Calculated properties

| crystal | space group | functional | result | experiment |
|---|---|---|---|---|
| Ag2GaTeSe4 | P1 | r2SCAN+rVV10 | Ga-site Vzz 1.71 ×10²¹ V/m²; EFG asymmetry (Ga) 0.42; magnitude of e²qQ/h at the Ga site 7.06 MHz; Ga NQR frequency ν_NQR (highest line) 3.63 MHz; Te-site Vzz -68.1 ×10²¹ V/m²; EFG asymmetry (Te) 0.19 | - |
| aragonite CaCO3 | Pnma | r²SCAN | Ca-site Vzz -0.42 ×10²¹ V/m²; EFG asymmetry (Ca) 0.15; magnitude of e²qQ/h at the Ca site 0.412 MHz; Ca NQR frequency ν_NQR (highest line) 0.088 MHz; C-site Vzz 3.16 ×10²¹ V/m²; EFG asymmetry (C) 0.06 | quadrupole coupling 0.25 MHz (for Ca, give or take 0.05, for ⁴³Ca, by solid-state nuclear magnetic resonance, on powdered pearl and coral) |